First-principles data

We ran TPSSh on cubic K3SbO4 (space group P-43n, cubic) (-3% (001) biaxial strain) and found that its calculated bandgap energy is 4.08 eV.
When trigonal In3Ga3Sb2As4 (space group P3m1, trigonal) is calculated with vdW-DF2 (remark: without LO-TO splitting), the highest-frequency Γ mode without LO–TO splitting is 217 cm⁻¹.
We ran SevenNet-l3i5 (machine-learned potential) on trigonal CoNiV2Sb4 (space group P-3m1, trigonal) and found that its single-crystal elastic constant C44 is 70.08 GPa and its νH is 0.376.
When orthorhombic TiTaIrNi5 (space group Pmm2, orthorhombic) (-1% (010) biaxial strain) is calculated with PET-OMat-S (machine-learned potential), the ΔE vs. the undeformed cell is 2.778 meV/atom and the average in-plane normal stress (+ tensile, − compressive) is -3.602 GPa.
When triclinic As3SeS2Cl3 (space group P1, triclinic) (ordered, space group P1, 40% unlike pairs) is calculated with PET-OMat-S (machine-learned potential) (remark: doubtful: it includes the strain energy of another functional's geometry), the heat of formation is -0.35 eV atom⁻¹.
When V2WSi6 (space group C222) (+1% uniaxial strain along [001]) is calculated with DFT (LDA), the average DOS within approximately ±0.2 eV of the Fermi level is 0.491 states/eV per atom.
When orthorhombic Pd2B (space group Pnnm, orthorhombic) (under an applied pressure of 4 GPa) is calculated with optPBE-vdW, the calculated bandgap energy is 0.00 eV.
We ran HSE06+D3 on Ga2TeS (space group P-3m1) and found that its calculated minimum vertical band gap is 0.727 eV.
When orthorhombic KTaO3 (space group Cmmm, orthorhombic) is calculated with DFT-HSE06, the vt (polycrystal) is 3.217 km s⁻¹ and the Debye temperature from elastic constants is 450.6 K. Measurements on KTaO3 (Pm-3m) find a Debye temperature of 311 K (single crystal).
We ran rMS-RPBEl on tetragonal La2Pd3CuIn4 (space group P-4m2, tetragonal) (in the La2Pd3CuAl4 lattice) (remark: doubtful) and found that its average DOS within approximately ±0.2 eV of the Fermi level is 0.562 states/eV per atom.
When rhombohedral BaNbSb2 (space group R-3m, rhombohedral) is calculated with OFR2 (remark: doubtful: it includes the strain energy of another functional's geometry), the heat of formation is -0.49 eV atom⁻¹.
We ran r2SCAN+rVV10 on WSn2S6 (space group C2/m) (on the lattice of WV2S6) and found that its average nearest-neighbor distance ⟨dNN⟩ is 2.423 angstrom and its Sn-site bond length averaged over the 6 nearest neighbours is 2.465 angstrom.
We ran DFT-PBEsol on tetragonal LaCu2O4 (space group I41/a, tetragonal) and found that its magnetic moment is 0.12 μB per atom.
When monoclinic ordered Mg0.5Cd0.5Zn2P2 (space group C2/m, monoclinic) is calculated with DFT-PBEsol, the calculated bandgap energy is 0.00 eV.
We ran DFT (LDA) on orthorhombic Rb2Ag2SnSe4 (space group C222, orthorhombic) and found that its average electron effective mass is 0.18 mₑ.
We ran rev-vdW-DF2 on cyclohexasulfur (S) (+0.75% (0001) biaxial strain) and found that its volume per atom is 22.7 A^3/atom. Measurements on unstrained S (R-3) find a volume of 23.56 Å³/atom (183 K, diffraction).
We ran DFT-PBEsol on RuIrCo (space group P3m1) (at 4 GPa) and found that its volume per atom is 12.6 A^3/atom.
When orthorhombic Ti2NbCo3 (space group Amm2, orthorhombic) (under an applied pressure of 2.5 GPa) is calculated with DFT-PBEsol, the cell length a is 4.238 angstrom, the lattice constant b is 2.672 angstrom, the c lattice constant is 13.88 angstrom, the ρ is 7.718 g cm⁻³, the average nearest-neighbor distance ⟨dNN⟩ is 2.478 angstrom and the minimum distance from Ti to its nearest neighbors is 2.400 angstrom.
We ran DFT-HSE06 on orthorhombic AgAlO2 (space group Pna21, orthorhombic) ([010] axis strained uniaxially by +0.5%) and found that its calculated bandgap energy is 2.39 eV. In the lab, unstrained AgAlO2 (Pna21) shows a band gap of 2.83 eV.
We ran DFT-r2SCAN on alpha-Ga2O3 (space group R-3c) (-2.4% biaxial strain in the (10-10) plane) and found that its average electron effective mass is 0.26 mₑ. In experiments on Ga2O3 (alpha (corundum, rhombohedral), R-3c), the electron mass is 0.316 m_e (film, along c, infrared ellipsometry).
We ran DFT-r2SCAN on BaAu2 (space group P6/mmm) (on the lattice of BaGe2) and found that its average nearest-neighbor distance ⟨dNN⟩ is 2.912 angstrom and its Au-site bond length averaged over the 3 nearest neighbours is 2.588 angstrom.
We ran DFT-r2SCAN on Mo2RhAl (space group P4/mmm) (on the lattice of Mo2RhCo) and found that its average DOS within approximately ±0.2 eV of the Fermi level is 0.529 states/eV per atom, its average band velocity magnitude at EF is 3.254 10⁵ m/s, its Voigt–Reuss–Hill shear modulus is 121.2 GPa, its Hill Young's modulus EH is 323.2 GPa, its single-crystal elastic constant C11 is 599.9 GPa and its single-crystal elastic constant C12 is 127.2 GPa.
When In5GaAlN7 (space group R3m) (-0.5% uniaxial strain along [0001]) is calculated with MS0, the average electron effective mass is 0.11 mₑ.
When hexagonal VTe2 (space group P-6m2, hexagonal) (ferromagnetic configuration) is calculated with DFT-HSE06, the calculated bandgap energy is 0.48 eV.
When tetragonal FeCoGa (space group I4mm, tetragonal) is calculated with DFT-PBEsol, the volume per atom is 11.5 A^3/atom.
When Sc6Ru3Zn3BC2 (space group C2/m) is calculated with PET-OMat-S (machine-learned potential), the volume per atom is 16.4 A^3/atom.
We ran DFT-PBEsol on tetragonal ordered PbCdS1.5Te0.5 (space group P4mm, tetragonal) and found that its heat of formation is -0.38 eV atom⁻¹.
We ran DFT-HSE06 on rhombohedral PbCd6S3Se4 (space group R3m, rhombohedral) and found that its calculated minimum vertical band gap is 1.034 eV.
When Zr2CoAs2 (space group P63/mmc) is calculated with DFT (LDA) (remark: doubtful), the DOS spin polarization near EF is -20.48 %.
When rhombohedral Cs2FeSe2O6 (space group R-3m, rhombohedral) is calculated with MACE-MPA-0 (machine-learned potential), the volume per atom is 18.9 A^3/atom.
We ran HSE06+D3 on orthorhombic GaAlS3 (space group Cmc21, orthorhombic) ((010) in-plane biaxial strain of -2.25%, no out-of-plane cell relaxation) and found that its calculated bandgap energy is 3.64 eV.
When hexagonal Nb6CuP2 (space group P-62m, hexagonal) is calculated with PET-MAD-S 1.6 (machine-learned potential), the compression modulus is 190 GPa.